MACE-MPA-0 (machine-learned potential) predicts that NiAs-type scandium monotelluride (P6₃/mmc, No. 194) has an average volume per atom of 25.6 Å³/atom.

MACE-MPA-0 (machine-learned potential) predicts that Ta2Si (I4/mcm) has an average volume per atom of 16.2 Å³/atom.

SevenNet-l3i5 (machine-learned potential) predicts that YZn₅ (P6/mmm, No. 191) has an average volume per atom of 17.2 Å³/atom. In the lab, it shows a volume of 17.00 Å³/atom (diffraction).

GGA-PBEsol gives La2Au2GeIn (P3m1) an average volume per atom of 24.2 Å³/atom.

PBE+D3(BJ) predicts that Ta2Mo2S7Se (P3m1) has an average volume per atom of 18.3 Å³/atom.

DFT-LDA gives TiS₂ (titanium(IV) sulfide) (P3̄m1, No. 164) (+1.5% biaxial strain in the (0001) plane) an average volume per atom of 17.8 Å³/atom. In experiments on unstrained TiS2 (P-3m1), the volume is 19.14 Å³/atom (diffraction).

PET-OMAD-S (machine-learned potential) gives HfO2 (P42/nmc) an average volume per atom of 10.9 Å³/atom. In the lab, HfO2 (P21/c) shows a volume of 11.53 Å³/atom (diffraction).

PET-MAD-S 1.6+D3(BJ) (machine-learned potential) gives InGa₅N₆ (P31m, No. 157) (+2% biaxial strain in the (10-10) plane) an average volume per atom of 12.2 Å³/atom.

GGA-PBE gives NbRuB (P6̄2m, No. 189) (+3% uniaxial strain along [11-20]) an average volume per atom of 12.5 Å³/atom.

PET-OMat-S (machine-learned potential) gives layered alpha-lithium metaaluminate (-0.5% uniaxial strain along [0001]) an average volume per atom of 8.2 Å³/atom. As measured, unstrained LiAlO2 (P41212) has a volume of 10.43 Å³/atom (345 K, diffraction).

GGA-PBE predicts that Ta₅NbN₆ (Cm, No. 8) (-0.5% biaxial strain in the (010) plane) has an average volume per atom of 11.5 Å³/atom.

GGA-PBEsol gives BaZnOS (barium zinc oxysulfide) (Cmcm, No. 63) an average volume per atom of 19.0 Å³/atom. As measured, it has a volume of 19.47 Å³/atom (240 K, diffraction).

GGA-PBE gives LiInSeTe (I2₁2₁2₁, No. 24) (-0.75% biaxial strain in the (001) plane) an average volume per atom of 30.1 Å³/atom.

GGA-PBE gives Ba₃Ti₂SnO₉ (Cmmm, No. 65) an average volume per atom of 13.6 Å³/atom.

MACE-MPA-0 (machine-learned potential) predicts that La₂O₃ (lanthanum(III) oxide) (P6/mmm, No. 191) has an average volume per atom of 22.9 Å³/atom. Experimentally, La2O3 (Ia-3) has a volume of 18.62 Å³/atom (diffraction).

PET-OMat-S (machine-learned potential) gives NbTaAl6 (C2/m) an average volume per atom of 16.0 Å³/atom.

r²SCAN predicts that Nb2CN (R-3m) has an average volume per atom of 11.1 Å³/atom.

PET-OMat-S (machine-learned potential) gives GeSi₂N₄ (P2₁/m, No. 11) an average volume per atom of 11.3 Å³/atom.

PET-OMAD-S (machine-learned potential) predicts that Sn₃Ge₃Si₄ (Imm2, No. 44) (+1.2% biaxial strain in the (100) plane) has an average volume per atom of 25.2 Å³/atom.

r²SCAN predicts that SnGeSi₂O₈ (C2/m, No. 12) has an average volume per atom of 9.2 Å³/atom.

GGA-PBE predicts that HfTiW2Si4 (Pm) has an average volume per atom of 15.3 Å³/atom.

MACE-MPA-0 (machine-learned potential) predicts that YSc2BN4 (Cm) (at 6 GPa) has an average volume per atom of 11.6 Å³/atom.

GGA-PBE predicts that YNbO4 (P-4m2) has an average volume per atom of 11.6 Å³/atom. Experimentally, YNbO4 (C2/c) has a volume of 12.22 Å³/atom (diffraction).

PET-MAD-S 1.6 (machine-learned potential) gives LiInAsCl (P6̄m2, No. 187) an average volume per atom of 27.3 Å³/atom.

PET-OMat-S+D3(BJ) (machine-learned potential) gives CuAu-ordered Ga₂PAs (P4̄m2, No. 115) an average volume per atom of 21.5 Å³/atom.

GGA-PBE predicts that hexagonal diamond (carbon) has an average volume per atom of 5.7 Å³/atom. In the lab, it shows a volume of 5.56 Å³/atom (diffraction).

DFT-LDA gives BaSrHf₂O₆ (Fm3̄m, No. 225) an average volume per atom of 13.7 Å³/atom.

GGA-PBEsol predicts that MgCdZn₈Se₁₀ (P3m1, No. 156) has an average volume per atom of 23.3 Å³/atom.

rigid-ion Morse (force field) predicts that MgZn₅O₆ (Cm, No. 8) has an average volume per atom of 11.7 Å³/atom.

GGA-PBE predicts that Y₂O₃ (yttrium(III) oxide) (R3̄c, No. 167) (-0.8% biaxial strain in the (11-20) plane) has an average volume per atom of 14.6 Å³/atom. In the lab, unstrained Y2O3 (Ia-3) shows a volume of 14.81 Å³/atom (diffraction).

SevenNet-l3i5 (machine-learned potential) predicts that Ag₂Cu₃Se₄ (P4̄3m, No. 215) (+0.8% biaxial strain in the (001) plane) has an average volume per atom of 22.2 Å³/atom.

GGA-PBEsol gives HfTiRuN3 (P3m1) an average volume per atom of 10.1 Å³/atom.